DFT results

ZrVN2 in P-6m2, #187, on the lattice of ZrTiN2 by GGA-PBE (remark: doubtful) => mean magnitude of the group velocity on the Fermi surface 2.769 10⁵ m/s
ZnCuO2 in P4mm, #99 by rev-vdW-DF2 => mean magnitude of the group velocity on the Fermi surface 5.210 10⁵ m/s
LaReZn2 in P4/mmm, #123 by WC => mean magnitude of the group velocity on the Fermi surface 3.188 10⁵ m/s
VSe2 in P-3m1, #164, on the lattice of SnSe2 by PBE+D3(BJ) (remark: doubtful) => mean magnitude of the group velocity on the Fermi surface 1.575 10⁵ m/s
AgLi in Pm-3m, #221, on the lattice of AgMg by GGA-PBEsol (remark: doubtful) => mean magnitude of the group velocity on the Fermi surface 9.033 10⁵ m/s
Mo by SCAN => mean magnitude of the group velocity on the Fermi surface 8.266 10⁵ m/s
ZrTe in Fm-3m, #225 by optB86b-vdW (remark: doubtful) => mean magnitude of the group velocity on the Fermi surface 5.340 10⁵ m/s
Ag2PdSn in P3m1 by SCAN => mean magnitude of the group velocity on the Fermi surface 7.147 10⁵ m/s
AgCuIn in P3m1 by r²SCAN (remark: doubtful) => mean magnitude of the group velocity on the Fermi surface 11.27 10⁵ m/s
Mg2TlAl in F-43m, #216 by rSCAN (remark: doubtful) => mean magnitude of the group velocity on the Fermi surface 8.977 10⁵ m/s
TiTaN2 in P4/mmm, #123 by WC (remark: doubtful) => mean magnitude of the group velocity on the Fermi surface 8.074 10⁵ m/s
Mo3Pt in Pm-3m, #221 by LDA (remark: doubtful) => mean magnitude of the group velocity on the Fermi surface 6.072 10⁵ m/s
L21 Co2FeAl, +1.5% uniaxial strain along [001] by vdW-DF-cx => mean magnitude of the group velocity on the Fermi surface 5.942 10⁵ m/s, largest single-site spin moment (m_max) 2.784 Bohr magnetons [measured: CoFe0.5Al0.5 (Pm-3m): ordered moment = 2.68 μB (film, 10 nm, for Fe, 300 K, XMCD sum rules)]
CuSiSb2 in P4/mmm, at 6 GPa by GGA-PBE (remark: doubtful) => mean magnitude of the group velocity on the Fermi surface 10.45 10⁵ m/s
Se in C2/m, #12, at 1 GPa by GGA-PBE => mean magnitude of the group velocity on the Fermi surface 5.717 10⁵ m/s
MnPt3 in Pm-3m, on the lattice of MnCo3 by LDA (remark: doubtful) => mean magnitude of the group velocity on the Fermi surface 4.327 10⁵ m/s